{"compound": "Pd9CuIn2", "space_group": "P4/mmm", "system": "neutral Pd vacancy (site 4 of 4), 24-atom cell, from the pure elements", "method": "BEEF-vdW", "remark": "doubtful: it includes the strain energy of another functional's geometry", "energy of formation [eV]": 0.7}
{"compound": "Ni2DyP2", "space_group": "I4/mmm, tetragonal", "method": "PBEsol+DMFT", "largest persistent d-electron local moment in the paramagnet [μ_B]": 0.020, "max. d-shell μ_inst [μ_B]": 0.964}
{"compound": "Mg2Pb3S5", "space_group": "C2/m", "system": "Bi substituting for Mg, 1 in 6", "method": "PET-OMat-S (machine-learned potential)", "substitutional energy [eV]": 2.3}
{"compound": "SnIn2S5", "space_group": "P1, triclinic", "system": "Al_In defect (site 1 of 2), 1 in every 8 substituted", "method": "DFT (PBEsol)", "substitutional energy [eV]": -1.2}
{"compound": "orthorhombic perovskite InLaO3", "system": "Ca_La defect, 1 in every 8 substituted", "method": "HISS", "remark": "doubtful", "M_tot per cell [μ_B]": 1}
{"compound": "Pt2La8Se2TeS3", "space_group": "C2/m, monoclinic", "method": "PET-MAD-S 1.6 (machine-learned potential)", "isotropic shear modulus μ (Hill approximation) [GPa]": 32.67, "VRH-averaged elastic modulus E [GPa]": 84.72, "highest phonon frequency at q = 0 for the cell used in the calculation [cm-1]": 246.6, "enthalpy of mixing ΔH_mix from the Imma end members La4PtSeS2 and La4PtSeTe2 [meV atom⁻¹]": 20.16, "Poisson's ratio (Voigt–Reuss–Hill average)": 0.296, "polycrystalline longitudinal sound velocity [km s⁻¹]": 4.019}
{"compound": "Sc2Pt2Ga3Al", "space_group": "Cm", "system": "(010) surface, 10.5 Å film", "method": "DFT (PBEsol)", "DOS within ~0.2 eV of EF [states/eV per atom]": 0.522}
{"compound": "cherepanovite (RhAs)", "system": "(100) surface plane, 5.6 Å slab", "method": "TM", "DOS within ~0.2 eV of EF [states/eV per atom]": 0.817}
{"compound": "Ru3Nb2Y", "space_group": "P4/mmm, tetragonal", "system": "neutral Nb_i defect, 24-atom host supercell, chemical potentials taken from the elemental phases", "method": "optB88-vdW", "remark": "doubtful: it includes the strain energy of another functional's geometry", "energy of formation [eV]": 5.6}
{"compound": "Ni3Pt3Co", "space_group": "Imm2, orthorhombic", "method": "r2SCAN meta-GGA", "a [angstrom]": 2.666, "b-axis lattice constant [angstrom]": 3.606, "cell length c [angstrom]": 18.74, "theoretical density [g/cm3]": 15.12, "average nearest-neighbor distance ⟨dNN⟩ [angstrom]": 2.506, "average bond length from Pt to its 12 closest atoms [angstrom]": 2.675}
{"compound": "Al2S3", "space_group": "C2/m, monoclinic", "system": "neutral V_Al defect (6-fold site), 60-atom supercell", "method": "DD-RSH-CAM", "calculated largest eigenvalue gap in the neighborhood of the Fermi level [eV]": 1.859, "M_tot per cell [μ_B]": 3, "maximum atom-resolved spin moment [μ_B]": 0.457, "experimental value": "undoped Al2S3 (wurtzite): band gap = 4.1 eV (298 K)"}
{"compound": "VSc2C2", "space_group": "C2/c, monoclinic", "method": "r2SCAN meta-GGA", "calculated electronic band gap [eV]": 0.0}
{"compound": "TiCr2MnSe6", "space_group": "R3, rhombohedral", "method": "r2SCAN meta-GGA", "a [angstrom]": 6.399, "cell length c [angstrom]": 17.49}
{"compound": "Hg3CdS2TeSe", "space_group": "Amm2, orthorhombic", "method": "TM", "atomic volume [Å³ per atom]": 29}
{"compound": "fergusonite NbLaO4", "space_group": "C2/c, monoclinic", "system": "As_Nb defect, 1 in every 4 substituted", "method": "r2SCAN meta-GGA", "calculated largest eigenvalue gap in the neighborhood of the Fermi level [eV]": 4.681, "calculated HOMO-LUMO energy gap ΔEHL [eV]": 4.681, "experimental value": "undoped NbLaO4 (monoclinic fergusonite, C2/c): band gap = 4.35 eV (powder, UV-vis diffuse reflectance)"}
{"compound": "Ga4AlN3P2", "space_group": "C2", "system": "In substituting for Ga (4-fold site), 1 in 12", "method": "optB88-vdW", "calculated largest eigenvalue gap in the neighborhood of the Fermi level [eV]": 1.232, "calculated HOMO-LUMO energy gap ΔEHL [eV]": 1.232}